First-principles data

Calculations on In₂Al₂P₃As [P3m1, no. 156] with DFT-PBEsol yield a heat of formation of -0.3 eV atom⁻¹.
In the lab, unstrained CaS (NaCl type, Fm-3m) shows a smallest direct gap of 5.34 eV (single crystal, 2 K, direct gap at X point). With GW (G0W0 from PBE), we obtain for rock-salt CaS [Fm-3m] (-1.5% biaxial strain in the (001) plane) a computed Eg^dir of 4.853 eV.
With DFT-PBEsol, we obtain for NiAs-type PtSb [P6₃/mmc, no. 194] a Debye temperature from elastic constants of 203.9 K.
With DFT (LDA), we obtain for C54 titanium disilicide (+0.75% uniaxial strain along [010]) a DOS within ~0.2 eV of EF of 0.354 states/eV per atom, an elastic strain energy of 0.734 meV/atom and a uniaxial normal stress (compression negative) of 2.387 GPa.
Calculations on palladium monotelluride (PdTe) [P6₃/mmc, no. 194] (on the lattice of ScTe) with DFT-PBEsol yield a direction-averaged Drude plasma frequency of 4.599 eV, a Drude ħω_p (ab-plane component) of 4.133 eV, a c-axis unscreened plasma energy of 5.413 eV, a product of resistivity and electron mean free path, averaged over directions of 14.04 10⁻¹⁶ Ω m², an in-plane ρ0 × λ (⊥ c) of 17.80 10⁻¹⁶ Ω m² and a ρ0λ along c of 9.868 10⁻¹⁶ Ω m².
With rSCAN, we obtain for In2AlN3 [P3m1] (on the lattice of Ga2AlN3) a computed Eg^dir of 1.210 eV.
Calculations on K₂BrF [P4/mmm, no. 123] with PET-OMAD-S (machine-learned potential) yield a volume of 29 Å³ per atom.
With DFT (LDA), we obtain for antiperovskite La₃InN a DOS within ~0.4 eV of EF of 0.590 states/eV per atom.
Calculations on MoSiC₂ [P6₃mc, no. 186] with PET-OMAD-S (machine-learned potential) yield a Hill shear modulus of 75.69 GPa, a Young's modulus (Voigt–Reuss–Hill average) of 202.9 GPa, a second-order elastic constant C11 of 318.2 GPa, a second-order elastic constant C12 of 139.3 GPa, a second-order elastic constant C13 of 142.7 GPa and a second-order elastic constant C33 of 436.3 GPa.
With DFT (LDA), we obtain for B2 ScAg a DOS within ~0.2 eV of EF of 0.864 states/eV per atom, a Fermi velocity averaged over the Fermi surface of 4.338 10⁵ m/s, a direction-averaged Drude plasma frequency of 5.019 eV and a product of resistivity and electron mean free path, averaged over directions of 9.950 10⁻¹⁶ Ω m².
With MACE-MPA-0 (machine-learned potential), we obtain for YInN₂ [P3m1, no. 156] a second-order elastic constant C44 of 45.47 GPa, a VRH Poisson's ratio of 0.325, a polycrystalline longitudinal elastic wave velocity vl of 5.508 km/s, a polycrystalline transverse sound velocity of 2.806 km/s and a Debye temperature from elastic constants of 362.1 K.
With DFT-PBEsol, we obtain for δ-titanium hydride (-1.5% biaxial strain in the (001) plane) a DOS within ~0.2 eV of EF of 0.490 states/eV per atom, a Fermi velocity averaged over the Fermi surface of 2.028 10⁵ m/s, a direction-averaged Drude plasma frequency of 2.988 eV, a Drude ħω_p (ab-plane component) of 3.054 eV, a c-axis unscreened plasma energy of 2.851 eV and a product of resistivity and electron mean free path, averaged over directions of 13.08 10⁻¹⁶ Ω m².
With DFT-r2SCAN, we obtain for Ruddlesden-Popper strontium orthotitanate [I4/mmm, no. 139] an orientationally averaged effective hole mass (harmonic average) of 1.497 m₀.
As measured, K2PdC2 (P-3m1) has an optical gap of 2.55 eV (at the absorption edge's inflection point, at an unstated temperature, by diffuse reflectance, on a powder). Calculations on K₂PdC₂ [P-3m1, no. 164] (+1% uniaxial strain along [0001]) with HSE06@PBE yield a computed band gap of 2.4 eV.
Calculations on ScInN₂ [P-4m2, no. 115] (+1% biaxial strain in the (001) plane) with PET-MAD-S 1.6 (machine-learned potential) yield an elastic strain energy of 1.188 meV/atom and a mean in-plane normal stress in the tension-positive convention of 1.242 GPa.
With DFT-PBEsol, we obtain for B2 ruthenium aluminide [Pm-3m, no. 221] a total EPC strength λ of 0.369 and an electronic mean free path at T = 300 K of 8.803 nm.
Measurements on TaC (Fm-3m) find a volume of 11.04 Å³/atom (diffraction). Calculations on WC-type tantalum carbide with DFT-PBE yield a volume of 12 Å³ per atom.
Measurements on Si0.5Ge0.5 (alloy, amorphous) find an optical gap of 1.45 eV (film, hydrogenated a-Si,Ge:H, about 50 at.% Ge, glow discharge, Tauc plot). With GW (G0W0 from PBE), we obtain for SiGe [P-3m1] (+1.2% uniaxial strain along [0001]) a computed band gap of 0.6 eV.
Calculations on WC-type molybdenum monocarbide (-1.5% uniaxial strain along [11-20]) with DFT (LDA) yield a DOS within ~0.2 eV of EF of 0.207 states/eV per atom and a Fermi velocity averaged over the Fermi surface of 5.720 10⁵ m/s.
Calculations on TaVN [P4/nmm, no. 129] with PET-OMAD-S (machine-learned potential) yield a heat of formation of -1.0 eV atom⁻¹.
In the lab, Mg (P63/mmc) shows a volume of 23.24 Å³/atom (diffraction). With DFT-PBE, we obtain for hcp Mg [P63/mmc] a volume of 23 Å³ per atom.
When C (P63/mmc) at ambient pressure is measured, the volume is 8.82 Å³/atom (diffraction). With optB88-vdW, we obtain for 2H graphite (carbon) (at 4 GPa) a volume of 8 Å³ per atom.
Calculations on LuScInN₃ [I4mm, no. 107] with DFT-r2SCAN (remark: doubtful: it includes the strain energy of another functional's geometry) yield a heat of formation of -1.4 eV atom⁻¹.
Calculations on thallium bismuth telluride (TlBiTe₂) [R-3m, no. 166] with DFT-PBEsol yield a volume of 34 Å³ per atom.